crystal; space group; system; functional; remark; highest Γ-point phonon frequency [1/cm]; measured
half-Heusler YPtSb; -; (001)-plane biaxial strain: -1%; GGA-PBE; without LO-TO splitting; 182; -
rhombohedral ordered Ga0.4In0.2Al0.4N; No. 160; -; MACE-MPA-0+D3(BJ) (machine-learned potential); without LO-TO splitting; 716; -
tetragonal ReMoO6; No. 99; -; PET-OMAD-S (machine-learned potential); without LO-TO splitting; 955; -
SiC; P-6m2; +2% uniaxial strain along [1-100], other dimensions held; rev-vdW-DF2; without LO-TO splitting; 962; unstrained SiC (3-layer polytype, F-43m): highest zone-centre phonon 795 cm⁻¹ (Raman)
tetragonal ordered SnS0.5Se0.5; No. 123; under uniaxial strain of -1.6% in the [100] direction; WC; without LO-TO splitting; 100; -
rock-salt AlAs; No. 225; -; MS2; without LO-TO splitting; 168; AlAs (zinc blende, F-43m): highest zone-centre phonon 363 cm⁻¹ (Raman)
C; -; sheet, +3% uniaxial strain along a shortest lattice vector; GGA-PBE; without LO-TO splitting; 1520; -
GaAlBi2; P3m1; -0.8% uniaxial strain along [0001]; GGA-PBEsol; without LO-TO splitting; 285; -
tetragonal ordered Cd0.5Zn0.5O; No. 115; at the lattice parameters of MgZnO2; GGA-PBEsol; without LO-TO splitting; 593; -
trigonal ordered Ba0.5Sr0.5Mg2Sb2; No. 164; -; PET-MAD-S 1.6 (machine-learned potential); without LO-TO splitting; 260; -
tetragonal SnCd2Te3; No. 139; -; PET-MAD-S 1.6 (machine-learned potential); without LO-TO splitting; 119; -
Zn2SeS; P3m1; +2% uniaxial strain along [11-20]; r²SCAN+D3(BJ)-ATM; without LO-TO splitting; 336; -